Simulation summary

Zr₂CP (P6₃/mmc) by DFT (r2SCAN) → formation energy -1.2 eV/atom
LiCdSb (F-43m) by r²SCAN+rVV10 → volume per atom 24 Å^3/atom
ScPtSi (P6̄2m) by DFT (r2SCAN) → volume per atom 16 Å^3/atom
Lu₃CuSiS₇ (P6₃) by DD-r²SCANH with spin-orbit coupling → calculated VBM–CBM gap 3.3 eV
Sc3Pd4 (R-3) by DFT (r2SCAN) → net spin moment 0.0 μ_B/atom
Co₇Ni (Im3̄m) by DFT (r2SCAN) → formation energy 0.0 eV/atom
Sr2GeSe4 (Ama2), start: r²SCAN by G0W0 from r²SCAN → minimum over k of E_c(k) − E_v(k) in r2SCAN-based G0W0 3.32 eV, smallest vertical gap minus band gap by single-shot GW on r2SCAN orbitals 0.00 eV; vs observed: band gap = 2.0 eV (optical)
inverse spinel CoFe₂O₄ (Imma) by r²SCAN+rVV10 → volume per atom 10 Å^3/atom
Cu₂HgSe₂ (P2₁/c) by DFT (r2SCAN) → formation energy -0.2 eV/atom
cotunnite-type SrH₂ by DFT (PBE) → formation energy -0.5 eV/atom; vs observed: formation enthalpy = -42.3 kcal/mol (distorted PbCl2 type)
LiFe₂F₆ (P2) by r²SCAN+U → calculated density 3.79 g/cm3, ΔE vs. competing phases 23 meV/atom
CeCrB₄ (Pbam) by DFT (r2SCAN) → largest site-resolved magnetic moment 1.61 Bohr magnetons, saturation magnetisation μ_0M_s 0.00 T, magnitude of the spin polarisation of the Fermi-level density of states 0.0 %, lowest energy among non-FM spin configurations, referenced to FM -20 meV per magnetic atom